First-principles data

Cu2GeP2 in No. 122, on the lattice of Cu2SiP2
functional: PBEsol+D3+SOC
electronic DOS in a window of about ±0.2 eV centered on the Fermi energy: 0.042 states/eV per atom

NaScTe2 in No. 166, on the lattice of NaLuTe2
functional: r²SCAN
elastic modulus C33: 42.54 GPa
elastic modulus C44: 15.70 GPa
ν (Hill average): 0.217
aggregate compressional wave velocity VP: 3.466 km s⁻¹
polycrystalline transverse sound velocity: 2.085 km s⁻¹
Debye characteristic temperature from elastic data: 219.3 K

Co8MoNb2Ta in No. 156, at 10 GPa
functional: HISS
remark: doubtful: the cell isn't fully relaxed
magnetic moment: 1.61 μB per atom

ordered HgS0.25Te0.75 in No. 215, -1.5% biaxial strain in the (001) plane
functional: r²SCAN
ρ_calc: 7.705 g/cm3
average nearest-neighbour interatomic distance: 2.698 Å
smallest first-neighbour distance of sulfur: 2.620 Å
maximum distance from S to its first-shell neighbors: 2.620 Å
strain perpendicular to the (001) plane: 2.127 %

CI2Se4 in No. 33
functional: rVV10
remark: doubtful: it relaxed to a cell whose proportions differ from the given one's by over 8%
hole effective mass (harmonic mean over directions): 1.858 mₑ

CrNi6W in No. 25
functional: SevenNet-0 (machine-learned potential)
V/N: 11.5 Å³ per atom

ordered Ta0.625Nb0.375 in No. 123, +1.5% biaxial strain in the (001) plane
functional: SevenNet-l3i5 (machine-learned potential)
total energy per atom referenced to zero strain: 4.128 meV per atom
average in-plane stress (σxx + σyy)/2 (tensile > 0): 2.364 GPa

CuNiY in No. 51, +2% biaxial strain in the (100) plane
functional: SCAN+rVV10
electronic DOS in a window of about ±0.2 eV centered on the Fermi energy: 0.604 states/eV per atom

In3Os in No. 136
functional: BEEF-vdW
formation enthalpy: 0.07 eV per atom

W4SO7 in R3
functional: PET-OMat-S (machine-learned potential)
Voigt–Reuss–Hill shear modulus: 92.64 GPa
E_VRH: 241.5 GPa
elastic modulus C11: 333.9 GPa
elastic modulus C12: 146.9 GPa
elastic modulus C13: 148.3 GPa
elastic modulus C33: 290.4 GPa

YSc3In2N6 in Amm2
functional: PBEsol
CBM effective mass: 0.38 mₑ

ordered GeSe0.75Te0.25 in No. 6
functional: HSE06
theoretical Eg^dir: 1.047 eV

BaLi2O4Si in No. 121
functional: HSE06
onset energy of strong light absorption (abs. coeff. 10/μm): 7.584 eV
power reflection coefficient at 589 nm: 6.808 %
RI at 589 nm: 1.706
optical extinction coefficient at a wavelength of 589 nm: 0.000
RI at 193 nm: 1.949
optical extinction coefficient at a wavelength of 193 nm: 0.001

Co2Ge4HfTi in No. 99
functional: HSE06
formation enthalpy: -0.35 eV per atom

MgHfN2 in P3m1, -1.5% biaxial strain in the (11-20) plane
functional: HSE06
strain perpendicular to the (11-20) plane: 0.885 %

AlMnRuZr in No. 216
functional: PBEsol
local orbital moment on the most magnetic species: 0.070 μ_B

Ge2LaNi2Ti in No. 164
functional: HSE06
theoretical band gap: 0.00 eV

GaO2SbSe in No. 99, +0.75% biaxial strain in the (001) plane
functional: HSE06
a-axis length: 3.778 Å
c-axis length: 5.788 Å
ρ_calc: 6.079 g/cm3
average nearest-neighbour interatomic distance: 2.136 Å
smallest first-neighbour distance of gallium: 2.021 Å
maximum distance from Ga to its first-shell neighbors: 2.021 Å

PtS4Sn in No. 115, +3% uniaxial strain along [001]
functional: HSE06
average transverse strain: -0.793 %

InLaS2 in No. 166, at 0.5 GPa
functional: TM
hole effective mass (harmonic mean over directions): 0.374 mₑ

C4H8N3O4P in P1
functional: HSE06+BSE
binding energy of the lowest Q = 0 exciton: 1.896 eV
energy of the first bright exciton: 3.022 eV
RI at 589 nm (incl. excitons): 1.808

W2Mo2S2Te5Se in Cm, -1.5% biaxial strain in the (001) plane
functional: r2SCAN+D3(BJ)
CBM effective mass: 0.57 mₑ

Cu2GeV in No. 139
functional: PET-OMat-S (machine-learned potential)
V/N: 13.5 Å³ per atom

BaSe3Ti in No. 156
functional: PBEsol
formation enthalpy: -1.24 eV per atom

AlAu6Ga2Sr3Zn3 in No. 22, -1.5% biaxial strain in the (010) plane, other dimensions held
functional: r²SCAN
average nearest-neighbour interatomic distance: 2.725 Å
smallest first-neighbour distance of zinc: 2.582 Å
maximum distance from Zn to its first-shell neighbors: 2.592 Å

ordered Sr0.25Ca0.75Cu in No. 156
functional: r²SCAN
V/N: 27.6 Å³ per atom

TlRhSe2 in R-3m
functional: PBEsol
Debye characteristic temperature from elastic data: 183.7 K

FeB4 in Pnnm, +3% uniaxial strain along [010], other dimensions held
functional: OFR2
theoretical band gap: 0.00 eV
expt.: unstrained FeB4 (Pnnm): band gap 0 eV (a metal, no gap)

Ta4IrCu3 in Pmmm
functional: r²SCAN
maximum distance from Ir to its first-shell neighbors: 2.795 Å

PbS2Sn in No. 38, -0.5% biaxial strain in the (001) plane
functional: r2SCAN+rVV10
a-axis length: 4.126 Å
length of lattice vector b: 4.081 Å
c-axis length: 11.68 Å
ρ_calc: 6.588 g/cm3
average nearest-neighbour interatomic distance: 2.640 Å
smallest first-neighbour distance of sulfur: 2.525 Å
expt.: PbS2Sn (teallite, Pnma): density 6.36 g/cm³ (measured on mineral)

Mg6Pt5Rh in No. 65, -4.5% uniaxial strain along [010]
functional: PET-MAD-S 1.6 (machine-learned potential)
total energy per atom referenced to zero strain: 7.614 meV per atom
uniaxial stress (tension positive): -3.882 GPa

CN2NbZr3 in No. 44
functional: LDA
electronic DOS in a window of about ±0.2 eV centered on the Fermi energy: 0.469 states/eV per atom